At the r2SCAN level, HfZr3O (space group #166) shows a cell length a of 6.415 angstrom and a unit-cell parameter c of 7.854 angstrom. At the r2SCAN level, a Cu_Si center in naquite (iron monosilicide) (1 in 16) (remark: doubtful: the cells may be in different spin or electronic states, so their differences needn't come from the stated change) shows a cell length a of 4.458 angstrom, an average distance from the dopant site to its 13 nearest neighbors of 2.558 angstrom and an atomic volume change ΔΩ/Ω0 of 3.825 %. At the HSE06 level, a S_Cl center in K2MgCl2I2 (space group #139) (1 in 10) shows a cell length a of 5.067 angstrom, a unit-cell parameter c of 17.88 angstrom, an average distance from the dopant site to its 2 nearest neighbors of 2.498 angstrom and an atomic volume change ΔΩ/Ω0 of 0.300 %. At the r2SCAN level, a Mn_Ni center (site 2 of 2) in TiWNi2Si2 (space group #11) (1 in 8) shows a cell length a of 6.107 angstrom, a cell parameter along the b axis of 3.600 angstrom, a unit-cell parameter c of 6.949 angstrom, an average distance from the dopant site to its 4 nearest neighbors of 2.300 angstrom and an atomic volume change ΔΩ/Ω0 of 0.112 %. According to HSE06, a Sb_S center (site 2 of 3) in wurtz-stannite MgCu2SiS4 (1 in 16) has a cell length a of 7.584 angstrom, a cell parameter along the b axis of 6.519 angstrom, a unit-cell parameter c of 6.298 angstrom, an average distance from the dopant site to its 4 nearest neighbors of 2.578 angstrom and an atomic volume change ΔΩ/Ω0 of 2.567 %. According to PBEsol, rock-salt uranium monobismuthide has a cell length a of 6.242 angstrom, a crystal density of 12.21 g/cm³, a mean nearest-neighbour (NN) spacing of 3.121 angstrom and a mean U–neighbor distance (6 nearest neighbors) of 3.121 angstrom. As measured, UBi (Fm-3m) has a = 6.36 Å (NaCl type, x-ray diffraction) and a density of 11.52 g/cm³ (sodium chloride structure). According to r2SCAN, a Ge_Al center in beta1-Cu3Al (1 in 8) has a cell length a of 5.789 angstrom, an average distance from the dopant site to its 8 nearest neighbors of 2.494 angstrom and an atomic volume change ΔΩ/Ω0 of 0.378 %. At the r2SCAN level, In7Al (space group #225) shows a cell length a of 9.301 angstrom. According to PBEsol, Pb6SnS3Se4 (space group #1) has a cell length a of 4.238 angstrom, a cell parameter along the b axis of 9.481 angstrom and a unit-cell parameter c of 10.38 angstrom. At the HSE06 level, a Br_I center in SrCaPI (space group #160) (14.3% Br) shows a cell length a of 4.408 angstrom, a unit-cell parameter c of 22.82 angstrom, an average distance from the dopant site to its 6 nearest neighbors of 3.426 angstrom and an atomic volume change ΔΩ/Ω0 of -1.033 %. According to r2SCAN, In2GaP2As (space group I-4m2) has a cell length a of 4.103 angstrom and a unit-cell parameter c of 17.59 angstrom. According to HSE06, BaCrP2O7 (space group #2) has a cell length a of 5.363 angstrom, a cell parameter along the b axis of 7.464 angstrom, a unit-cell parameter c of 7.595 angstrom, a crystal density of 4.096 g/cm³, a mean nearest-neighbour (NN) spacing of 1.671 angstrom and a mean Cr–neighbor distance (4 nearest neighbors) of 2.047 angstrom. When BaCrP2O7 (P-1) is measured, a = 5.382, b = 7.271, c = 7.589 Å (diffraction, on the paper's own axes). According to r2SCAN, a Cd_Au center in La2Ni4AuSb3 (space group #115) (1 in 4) has a cell length a of 4.451 angstrom, a unit-cell parameter c of 9.999 angstrom, an average distance from the dopant site to its 4 nearest neighbors of 2.563 angstrom and an atomic volume change ΔΩ/Ω0 of 0.299 %. According to r2SCAN, a Ga_Zn center in AuCu2Zn (space group #25) (1 in 8) has a cell length a of 2.796 angstrom, a cell parameter along the b axis of 3.500 angstrom, a unit-cell parameter c of 5.557 angstrom, an average distance from the dopant site to its 12 nearest neighbors of 2.705 angstrom and an atomic volume change ΔΩ/Ω0 of 0.238 %. At the r2SCAN level, Ag2TeS2Se (space group Cc) shows a cell length a of 6.964 angstrom, a cell parameter along the b axis of 11.78 angstrom and a unit-cell parameter c of 8.025 angstrom. According to r2SCAN, Co substituting for Ni (site 1 of 3) in Ni7Ge (space group P-6m2) (2.38% Co) has a cell length a of 4.954 angstrom, a unit-cell parameter c of 4.073 angstrom, an average distance from the dopant site to its 12 nearest neighbors of 2.476 angstrom and an atomic volume change ΔΩ/Ω0 of 0.078 %. At the HSE06 level, ScMoO4F (space group #12) shows a cell length a of 9.211 angstrom, a cell parameter along the b axis of 7.024 angstrom, a unit-cell parameter c of 8.676 angstrom, a crystal density of 3.083 g/cm³, a mean nearest-neighbour (NN) spacing of 1.832 angstrom and an interaxial angle β in the conventional cell of 120.8 degrees. At the r2SCAN level, Y8Ge3SbTe4 (space group R-3m) shows a cell length a of 8.572 angstrom and a unit-cell parameter c of 21.34 angstrom. At the r2SCAN level, Cd2Hg3Zn3S8 (space group #81) shows a cell length a of 5.723 angstrom and a unit-cell parameter c of 11.34 angstrom. At the r2SCAN level, As substituting for S (next to 1 Hf, 1 Sn and 1 Zr) in HfZrSn2S8 (space group C2/m) (1 in 32) shows a cell length a of 12.92 angstrom, a cell parameter along the b axis of 7.313 angstrom, a unit-cell parameter c of 7.424 angstrom, an average distance from the dopant site to its 3 nearest neighbors of 2.751 angstrom and an atomic volume change ΔΩ/Ω0 of 1.042 %. According to r2SCAN, a Be_Mg center (site 1 of 2) in Mg3Pb5S8 (space group #38) (1 in 6) has a cell length a of 5.824 angstrom, a cell parameter along the b axis of 7.950 angstrom, a unit-cell parameter c of 16.42 angstrom, an average distance from the dopant site to its 6 nearest neighbors of 2.715 angstrom and an atomic volume change ΔΩ/Ω0 of 1.018 %. At the r2SCAN level, In3Ga2AlSb6 (space group #25) shows a cell length a of 4.489 angstrom, a cell parameter along the b axis of 4.489 angstrom and a unit-cell parameter c of 19.07 angstrom. At the PBEsol level, a (11-20) film of Mg2Pd3Sb (about 9 Å thick (on the ordered crystal's own axes)) shows a cell length a of 5.518 angstrom, a cell parameter along the b axis of 7.846 angstrom, a mean nearest-neighbour (NN) spacing of 2.674 angstrom and a thickness between the outermost atoms of 7.021 angstrom. According to r2SCAN, a Lu_Sc center in ScZrSnC (space group #164) (1 in 8) has a cell length a of 3.390 angstrom, a unit-cell parameter c of 14.71 angstrom, an average distance from the dopant site to its 3 nearest neighbors of 2.358 angstrom and an atomic volume change ΔΩ/Ω0 of 0.723 %. According to PBEsol, a Zn_Ru center in ruthenium dinitride (RuN2) (space group #58) (1 in 8) has a cell length a of 4.038 angstrom, a cell parameter along the b axis of 4.849 angstrom, a unit-cell parameter c of 2.722 angstrom, an average distance from the dopant site to its 6 nearest neighbors of 2.138 angstrom and an atomic volume change ΔΩ/Ω0 of 1.036 %. According to PBEsol, NaBe2Zn2P3 (space group #12) has a cell length a of 6.698 angstrom, a cell parameter along the b axis of 3.869 angstrom, a unit-cell parameter c of 10.32 angstrom, a crystal density of 3.368 g/cm³, a mean nearest-neighbour (NN) spacing of 2.317 angstrom and a mean Be–neighbor distance (3 nearest neighbors) of 2.329 angstrom. According to r2SCAN, a Cd_Mg center in MgMoN2 (space group #194) (1 in 8) has a cell length a of 2.922 angstrom, a unit-cell parameter c of 10.66 angstrom, an average distance from the dopant site to its 6 nearest neighbors of 2.259 angstrom and an atomic volume change ΔΩ/Ω0 of 2.234 %. At the r2SCAN level, Zr3Ir2RhIn3 (space group P-62m) shows a cell length a of 7.680 angstrom, a unit-cell parameter c of 3.315 angstrom, a crystal density of 10.84 g/cm³, a mean nearest-neighbour (NN) spacing of 2.777 angstrom and a mean Zr–neighbor distance (13 nearest neighbors) of 3.070 angstrom. According to r2SCAN, Pd2CuIn (space group #139) has a cell length a of 4.095 angstrom, a unit-cell parameter c of 7.263 angstrom, a crystal density of 10.67 g/cm³, a mean nearest-neighbour (NN) spacing of 2.737 angstrom and a minimum nearest-neighbour distance of 2.737 angstrom. At the r2SCAN level, Y4AlSe2 (space group #63) shows a cell length a of 4.007 angstrom, a cell parameter along the b axis of 13.37 angstrom, a unit-cell parameter c of 13.81 angstrom, a crystal density of 4.850 g/cm³, a mean nearest-neighbour (NN) spacing of 2.841 angstrom and a minimum nearest-neighbour distance of 2.804 angstrom. According to r2SCAN, a Sn_As center (5-fold site) in LaIrPdAs2 (space group #129) (1 in 16) has a cell length a of 4.442 angstrom, a unit-cell parameter c of 9.854 angstrom, an average distance from the dopant site to its 5 nearest neighbors of 2.693 angstrom and an atomic volume change ΔΩ/Ω0 of 1.024 %. According to r2SCAN, Au2Sn3 (space group #167) has a cell length a of 7.295 angstrom and a unit-cell parameter c of 16.26 angstrom.